Calculated properties

formula; symmetry; case; method; volume [Å³ per atom]; experimental value
Ge2IrNi3Si2; #6; +3% equibiaxial strain in (001); DFT (PBEsol); 13; -
MoS4Sn; #187; P = 0.5 GPa; rev-vdW-DF2; 20; -
TlSe-type In0.5Ga0.5Se; -; -1.5% equibiaxial strain in (100); PET-OMAD-S (machine-learned potential); 24; -
ordered Sr0.5Ca0.5CO3; #26; +1.5% equibiaxial strain in (001); DFT (PBE); 13; unstrained Sr0.5Ca0.5CO3 (Pmc21): volume 12.24 Å³/atom (diffraction)
InNbO6Pb2; #123; -; DFT (PBEsol); 14; -
MnFe2Ni9; Cmmm; -1% biaxial strain in the (001) plane; MEAM (force field); 11; -
tetragonal Si2W; -; -2.4% [001] uniaxial strain; DFT (PBE); 13; unstrained Si2W (I4/mmm): volume 13.48 Å³/atom (diffraction)
AgCu2Ti2; #160; -; PET-OMat-S (machine-learned potential); 15; -